r2SCAN+rVV10 with independent particles and G0W0's gap, where absorption reaches 1 per μm gives CsCl-type CsI (Pm-3m) (r2SCAN+rVV10 optimized structure) (remark: by direct transitions alone, 0.08 eV above the indirect gap) a calculated optical (excitonic) gap of 6.42 eV. Experiment gives it a band gap of 6.1 eV (CsCl type, mostly low-temperature values).
r2SCAN with independent particles and HSE06's gap, where absorption reaches 1 per μm predicts that Zn$_2$MoO$_4$(SeO$_3$) (P2$_1$) (using the r²SCAN-relaxed structure) has a calculated optical (excitonic) gap of 5.36 eV.
G0W0 and the Bethe-Salpeter equation, for the lowest exciton, which may be dark or indirect predicts that alpha-SrTa$_2$O$_6$ (using the r²SCAN-relaxed structure) has a calculated optical (excitonic) gap of 4.64 eV. As measured, it has a band gap of 4.4 eV (powder, diffuse-reflection absorption spectroscopy).
r2SCAN with independent particles and HSE06's gap, where absorption reaches 1 per μm gives Ag$_2$PdO$_2$ (Immm) (using the r²SCAN-relaxed structure) (remark: by direct transitions alone, 1.30 eV above the indirect gap) a calculated optical (excitonic) gap of 2.42 eV.
r2SCAN with independent particles and HSE06's gap, where absorption reaches 1 per μm predicts that LiCu$_3$TiS$_4$ (P-43m) (using the r²SCAN-relaxed structure) (remark: by direct transitions alone, 0.47 eV above the indirect gap) has a calculated optical (excitonic) gap of 3.05 eV. Experimentally, it has a band gap of 2.23 eV (powder, diffuse reflectance).
r2SCAN+rVV10 with independent particles and G0W0's gap, where absorption reaches 1 per μm gives bismuthinite (Bi2S3) (Pnma) (on the r2SCAN+rVV10 structure) a calculated optical (excitonic) gap of 2.18 eV. In experiments on Bi2S3 (Pnma), the band gap is 1.3 eV (298 K).
G0W0 and the Wannier-Mott model, for the lowest exciton, which may be dark or indirect predicts that pyrite-type ZnS$_2$ (using the r²SCAN-relaxed structure) (remark: estimated for the indirect exciton, with the direct one at 3.03 eV, and with the binding by the Wannier–Mott model) has a calculated optical (excitonic) gap of 2.64 eV. In the lab, ZnS2 (Pa-3) shows a band gap of 2.7 eV.
r2SCAN+rVV10 with independent particles and HSE06's gap, where absorption reaches 1 per μm predicts that Rb3Nb2AsSe11 (Cc) (on the r2SCAN+rVV10 structure) (remark: by direct transitions alone, 0.07 eV above the indirect gap) has a calculated optical (excitonic) gap of 2.02 eV.
r2SCAN+rVV10 with independent particles and HSE06's gap, where absorption reaches 1 per μm predicts that Zn$_3$In$_2$S$_6$ (P3m1) (r2SCAN+rVV10 optimized structure) has a calculated optical (excitonic) gap of 0.83 eV. In the lab, it shows a band gap of 2.8 eV (optical absorption).
G0W0 and the Bethe-Salpeter equation, for the lowest exciton, which may be dark or indirect predicts that calcite-type GaBO3 (R-3c) (on the r2SCAN structure) has a calculated optical (excitonic) gap of 6.77 eV.
r2SCAN with independent particles and G0W0's gap, where absorption reaches 1 per μm predicts that rock-salt CaO (using the r²SCAN-relaxed structure) (remark: by direct transitions alone, 0.45 eV above the indirect gap) has a calculated optical (excitonic) gap of 6.90 eV. In the lab, CaO (Fm-3m) shows a band gap of 6.9 eV (rocksalt).
G0W0 and the Bethe-Salpeter equation, for the lowest exciton, which may be dark or indirect gives 2H-SnS2 (P-3m1) (on the r2SCAN+rVV10 structure) (remark: estimated for the indirect exciton, with the direct one at 2.69 eV) a calculated optical (excitonic) gap of 2.30 eV. When SnS2 (P-3m1) is measured, the band gap is 2.22 eV (CdI2 type, single crystal, 300 K, indirect, allowed transitions, optical absorption).
r2SCAN with independent particles and HSE06's gap, where absorption reaches 1 per μm gives pyrochlore Y$_2$Ti$_2$O$_7$ (Fd-3m) (using the r²SCAN-relaxed structure) a calculated optical (excitonic) gap of 4.52 eV.
G0W0 and the Bethe-Salpeter equation, for the lowest exciton, which may be dark or indirect predicts that Ba$_2$B$_6$O$_9$(OH)$_4$ (P2$_1$) (using the r²SCAN-relaxed structure) has a calculated optical (excitonic) gap of 7.72 eV.
r2SCAN with independent particles and r2SCAN's gap, where absorption reaches 1 per μm predicts that LiBaF$_3$ (Pm-3m) (using the r²SCAN-relaxed structure) has a calculated optical (excitonic) gap of 8.26 eV. In experiments on it, the band gap is 9.8 eV.
G0W0 and the Bethe-Salpeter equation, for the lowest exciton, which may be dark or indirect gives NbS$_2$Cl$_2$ (C2/m) (r2SCAN+rVV10 optimized structure) a calculated optical (excitonic) gap of 2.19 eV. Experimentally, it has a band gap of 1.89 eV (single crystal, 298 K, indirect, optical absorption).